Calculated properties

monoclinic BeHoKF6 in P21/m / r2SCAN meta-GGA / electric field gradient Vzz at K 0.72 ×10²¹ V/m² / EFG asymmetry parameter η at the K site 0.78 / absolute value of eQV_zz/h at the potassium nucleus 1.05 MHz / highest nuclear quadrupole resonance frequency of potassium 0.577 MHz / electric field gradient Vzz at Be -0.087 ×10²¹ V/m² / EFG asymmetry parameter η at the Be site 0.76
monoclinic CuRb2Te2 in C2/m / r²SCAN+rVV10 / per-atom electron population of the occupied Te(5p) states 5.0 / occupied Te 5p band centre relative to EF -1.83 eV
C8H16Ag2N8Pt in P-1 / r²SCAN+rVV10 / V/N 10 Å3/atom [measured: volume = 10.75 Å³/atom (90 K, diffraction)]
V6SiSb in Pm-3 / r2SCAN meta-GGA / per-atom electron population of the occupied Sb(5p) states 3.7 / occupied Sb 5p band centre relative to EF -4.46 eV